Simulation summary

Compound & Space group & Case & measured & Functional & Remark & Volume [Å³/atom] \\
\hline
19H-carborundum & - & - & volume = 10.34 Å³/atom (diffraction) & CHGNet 0.3.0+D3(BJ) (machine-learned potential) & - & 10 \\
WN & P63/mmc & - & WN (P-6m2): volume = 10.23 Å³/atom (diffraction) & DFT (r2SCAN) & - & 10 \\
CuPt-ordered GaInSb$_2$ & - & pressure: 4 GPa & - & DFT (LDA) & - & 29 \\
Ni8CO & P4/mmm & - & - & DFT (PBEsol) & - & 10 \\
tetragonal Fe$_2$LiNaP$_2$ & P4mm, #99 & - & - & MACE-MPA-0 (machine-learned potential) & - & 15 \\
tetragonal CSi$_9$ & I$\bar{4}$m2, #119 & - & - & GFN1-xTB (tight binding) & - & 19 \\
NbW3S8 & P-6m2 & - & - & rev-vdW-DF2 & - & 18 \\
cubic Ga$_2$PdLi & Fm$\bar{3}$m, #225 & (001) in-plane biaxial strain of +1.6% & unstrained Ga2PdLi (Fm-3m): volume = 13.87 Å³/atom (diffraction) & PET-MAD-S 1.6 (machine-learned potential) & - & 14 \\
Zr2CN & C2/m & +1.2% biaxial strain in the (001) plane & - & DFT (PBE) & - & 13 \\
trigonal AlGaAs$_2$ & P3m1, #156 & (0001) in-plane biaxial strain of -2% & - & AM05 & - & 22 \\
cubic TlCo$_3$N & Pm$\bar{3}$m, #221 & ferromagnetic configuration & - & DFT (PBE) & - & 12 \\
Pb2SeTe & R-3m & at 1 GPa & - & PET-MAD-S 1.6 (machine-learned potential) & - & 32 \\
monoclinic Ga$_4$PAsSb$_2$ & Pm, #6 & uniaxially strained by -2.4% along [100] & - & DFT (PBEsol) & - & 25 \\
AlB7Sb8 & Pmm2 & - & - & r²SCAN+D3(BJ) & - & 24 \\
tetragonal InSc$_4$N$_5$ & I4/m, #87 & (001) in-plane biaxial strain of -1% & - & DFT (PBEsol) & - & 11 \\
rhombohedral In$_5$PAs$_2$Sb$_2$ & R3m, #160 & - & - & PET-OMat-S (machine-learned potential) & - & 32 \\
trigonal CuAl$_2$ & P$\bar{3}$m1, #164 & - & CuAl2 (I4/mcm): volume = 14.96 Å³/atom (diffraction) & EAM (force field) & doubtful: it relaxed to a cell whose proportions differ from the given one's by over 8% & 14 \\
trigonal Ga$_3$PAsSb & P3m1, #156 & - & - & DFT (PBE) & - & 25 \\
ZrTiPb2 & Pmma & +2% uniaxial strain along [100] & - & PET-OMat-S (machine-learned potential) & - & 23 \\
hexagonal ZrIn$_2$N$_2$S$_2$ & P$\bar{6}$m2, #187 & - & - & DFT (r2SCAN) & - & 18 \\
MnFeTe2 & P-3m1 & +0.5% biaxial strain in the (0001) plane & - & MACE-MPA-0 (machine-learned potential) & - & 21 \\
rhombohedral TiPrO$_3$ & R$\bar{3}$c, #167 & (0001) in-plane biaxial strain of -1% & - & PET-OMat-S (machine-learned potential) & - & 12 \\
monoclinic Al$_4$Co$_3$ & C2/m, #12 & - & - & MEAM (force field) & doubtful: it relaxed to a cell whose proportions differ from the given one's by over 8% & 14 \\
monoclinic Ti$_6$ZrN$_7$ & C2/m, #12 & - & - & DFT (PBEsol) & - & 10 \\
tetragonal GaSc$_3$N$_4$ & P4/mmm, #123 & - & - & SevenNet-l3i5 (machine-learned potential) & - & 11 \\
trigonal Mo$_2$SSe$_3$ & P3m1, #156 & (0001) in-plane biaxial strain of +1% & - & GFN1-xTB (tight binding) & doubtful: it relaxed to a cell whose proportions differ from the given one's by over 8% & 20 \\
orthorhombic Al$_8$MoTi$_3$ & Imm2, #44 & - & - & EAM (force field) & - & 17 \\
cubic perovskite NbSrO$_3$ & - & - & NbSrO3 (Pnma): volume = 13.07 Å³/atom (diffraction) & WC & - & 13 \\
trigonal SnGeO$_4$ & P321, #150 & pressure: 0.5 GPa & - & rigid-ion Morse (force field) & - & 23 \\
fergusonite lutetium orthotantalate & C2/c, #15 & - & LuTaO4 (P2/c): volume = 11.92 Å³/atom (diffraction) & DFT (PBEsol) & - & 12 \\
cubic MoSi & P2$_1$3, #198 & - & - & r²SCAN+rVV10 & - & 14 \\
monoclinic Sn$_2$InCuAg$_4$ & Pm, #6 & (010) in-plane biaxial strain of -1% & - & DFT (PBEsol) & - & 19 \\